Volume: calculated and measured

### C4H12AlN (P21/c)
| source | value | notes |
|---|---|---|
| r2SCAN+rVV10 | 8.77 Å³/atom | calculated |
| DFT-LDA | 7.685 Å³/atom | calculated |
| r2SCAN+D4 | 8.916 Å³/atom | calculated |
| lab | 9.71 Å³/atom | 293 K, diffraction |

### CuHgSBr (Pbam)
| source | value | notes |
|---|---|---|
| r2SCAN meta-GGA | 23.74 Å³/atom | calculated |
| lab | 23.74 Å³/atom | diffraction |
| lab | 23.72 Å³/atom | diffraction |

### (NH4)2Mg(SO4)2·6H2O (P21/c)
| source | value | notes |
|---|---|---|
| r2SCAN+rVV10 | 8.59 Å³/atom | calculated |
| lab | 9.06 Å³/atom | diffraction |
| lab | 8.94 Å³/atom | diffraction |

### Co2NbGa (Fm-3m)
| source | value | notes |
|---|---|---|
| DFT (PBE) | 13.23 Å³/atom | calculated |
| DFT (PBEsol) | 12.7 Å³/atom | calculated |
| r2SCAN meta-GGA | 12.99 Å³/atom | calculated |
| lab | 13.17 Å³/atom | diffraction |